| crystal | symmetry | theory | orientation-averaged shear modulus G [GPa] | tensile modulus (isotropic) [GPa] | Poisson coefficient ν in the isotropic approximation | elastic stiffness c11 [GPa] | elastic stiffness c12 [GPa] | elastic stiffness c13 [GPa] | measured |
|---|---|---|---|---|---|---|---|---|---|
| rocksalt YbTe | - | LAK | 29.8 | 71.6 | 0.202 | 99.2 | 10.5 | 10.5 | - |
| orthorhombic CaZrO3 | - | PBE0 | 95.7 | 241 | 0.256 | 313 | 91.1 | 117 | Young's modulus = 180 GPa (ceramic) |
| cubic Na2S | - | vdW-DF3-opt2 | 18.8 | 46.8 | 0.242 | 56.2 | 17.2 | 17.2 | C11 = 81.4 GPa (antifluorite), C12 = 33.4 GPa (antifluorite) |
| orthorhombic perovskite SmScO3 | - | vdW-DF-cx | 87.0 | 224 | 0.287 | 305 | 119 | 133 | - |
| fcc Ca | Fm-3m | PBE+D3 | 7.85 | 20.5 | 0.308 | 22.9 | 15.3 | 15.3 | shear modulus = 7.35 GPa, Young's modulus = 19.6 GPa (α (Cu type, fcc), 348 K), Poisson's ratio = 0.31 (fcc, polycrystal, derived from measured elastic moduli), C11 = 22.8 GPa (single crystal), C12 = 18.2 GPa |
| Fe2SiO4 | Pnma, no. 62 | r2SCAN | 47.4 | 128 | 0.348 | 164 | 95.9 | 106 | shear modulus = 53.5 GPa (olivine, 298 K), Young's modulus = 141 GPa (296 K, from the bulk modulus and Poisson's ratio measured by Chung), Poisson's ratio = 0.336 (300 K, isotropic aggregate average, from elastic constants) |
| rhombohedral BiFeO3 | R3c | BEEF-vdW | 26.6 | 72.6 | 0.362 | 188 | 102 | 35.3 | C11 = 215 GPa (by acoustic pump-probe spectroscopy, on a single crystal) |
| half-Heusler HfCoSb | F-43m, no. 216 | BEEF-vdW | 80.6 | 202 | 0.255 | 266 | 73.4 | 73.4 | Young's modulus = 192 GPa (half-Heusler, polycrystal, spark plasma sintered, PEM) |
| ErVO4 | I41/amd, no. 141 | AM05 | 54.3 | 144 | 0.328 | 252 | 51.0 | 87.7 | C11 = 256.6 GPa (Brillouin scattering), C12 = 53 GPa (Brillouin scattering), C13 = 79 GPa (Brillouin scattering) |
| TbN | Fm-3m, no. 225 | r2SCAN | 128 | 307 | 0.201 | 344 | 84.8 | 84.8 | - |
| half-Heusler TiNiSn | F-43m | BLYP | 58.9 | 150 | 0.272 | 190 | 69.6 | 69.6 | shear modulus = 67.5 GPa (half-Heusler, isotropic polycrystal, printed as c44, RUS), Young's modulus = 171.6 GPa (half-Heusler, polycrystal, hot-pressed, RUS), Poisson's ratio = 0.271 (half-Heusler, polycrystal, RUS) |
| wulfenite (PbMoO4) | I41/a, no. 88 | rev-vdW-DF2 | 26.5 | 70.8 | 0.337 | 110 | 67.2 | 52.0 | shear modulus = 24.45 GPa (298 K, Hill average from single-crystal elastic constants, ultrasonic pulse), Young's modulus = 66 GPa, Poisson's ratio = 0.35, C11 = 109 GPa (wulfenite, 298 K), C12 = 63 GPa (wulfenite, single crystal, 298 K), C13 = 52.8 GPa (single crystal) |
| rocksalt HfN | Fm-3m, no. 225 | revTPSS | 162 | 409 | 0.261 | 636 | 110 | 110 | shear modulus = 202 GPa (cubic), Young's modulus = 464 GPa (NaCl type), Poisson's ratio = 0.25 (cubic), C11 = 679 GPa (rock salt), C12 = 119 GPa (rock salt) |
| rocksalt YbSe | - | vdW-DF3-opt2 | 42.9 | 103 | 0.201 | 155 | 8.8 | 8.8 | - |
| CrOCl | Pmmn, no. 59 | HSE06+D3 | 36.2 | 87.6 | 0.210 | 200 | 34.9 | 15.1 | - |
| half-Heusler ErPdBi | - | r2SCAN+D3 | 45.0 | 117 | 0.295 | 150 | 67.0 | 67.0 | Young's modulus = 110 GPa (half-Heusler, polycrystal, PEM) |